DFT results

Ba$_3$Na$_3$AsSb$_2$, (10-10) film, thickness: approx. 7 Å, indexing: ordered cell, substitution: Sr for outermost Ba by mBEEF → theoretical band gap 0.40 eV
AgAu$_4$Mn (P4/mmm), (101)-oriented surface, 12.5 Å thick layer by r2SCAN (remark: not the ground state) → theoretical band gap 0.00 eV
1T-TiTe$_2$, sheet, 2L by rev-vdW-DF2 → theoretical band gap 0.00 eV; vs experiment: bulk TiTe2 (P-3m1): band gap 0 eV (metallic, no gap)
Al$_3$CoRu$_2$ (P4/mmm), (101)-oriented surface, 11.1 Å thick layer by HSE06 → theoretical band gap 0.00 eV
MoW$_2$Se$_2$S$_2$Te$_2$ (Cm) by CAM-B3LYP → theoretical band gap 4.17 eV
GaCrTaC (P-3m1), (11-20)-oriented surface, 7.5 Å thick layer by HSE06 → theoretical band gap 0.00 eV
Tl$_2$Se$_5$ (C2/m) by GLLB-SC → theoretical band gap 0.93 eV
ordered PbSe$_{0.75}$Te$_{0.25}$ (Imm2), (100)-oriented surface, 15.5 Å thick layer by HISS+SOC → theoretical band gap 0.26 eV
LiCN (Pnma), (110)-oriented surface, 10.1 Å thick layer by HSE06 → theoretical band gap 7.07 eV
Mn2FeGe (F-43m) by HISS → theoretical band gap 0.00 eV
VCo3 (R-3m), (0001) surface, 19.9 Å film by r2SCAN+rVV10 (remark: doubtful) → theoretical band gap 0.00 eV
PbSn$_2$InCo$_2$ (Cmmm) by PBEsol → theoretical band gap 0.00 eV
Cu$_5$Au (Cmmm) by HSE06 → theoretical band gap 0.00 eV
In$_3$Ni (P4$_2$/mnm), (100)-oriented surface, 13.5 Å thick layer by HSEsol → theoretical band gap 0.00 eV
Au5CuSn6 (P-31m), (10-10) surface, 6.4 Å film by optPBE-vdW → theoretical band gap 0.00 eV
KScTeS (C2/m) by HSE06 → theoretical band gap 1.59 eV
SnInI$_3$ (C2/m) by HSE06 → theoretical band gap 2.10 eV
Zn$_4$Rh$_5$Si (P4/mmm), (101)-oriented surface, 11.6 Å thick layer by r2SCAN → theoretical band gap 0.00 eV
RuTa$_2$Sc (Immm), (010)-oriented surface, 4.5 Å thick layer by HSE06 → theoretical band gap 0.00 eV
Zn$_6$S$_5$Se (C2), (100)-oriented surface, 5.7 Å thick layer by HSE12 → theoretical band gap 3.69 eV
Ag2HgI4 (I-42m), (101) surface, 17.0 Å film by HSE12s → theoretical band gap 2.64 eV; vs experiment: Ag2HgI4 (I-4): band gap 2.45 eV (nanostructure, diffuse reflectance)
FeMn$_2$As (F-43m), (110)-oriented surface, 4.0 Å thick layer by HISS → theoretical band gap 0.00 eV
Cs2Li3At5 (C2/m) by PBEsol → theoretical band gap 2.75 eV
WO$_2$Cl$_2$ (Cc), sheet, 2L by HSE12s → theoretical band gap 3.32 eV; vs experiment: bulk WO2Cl2 (Cc): band gap 2.8 eV (UV-vis diffuse reflectance)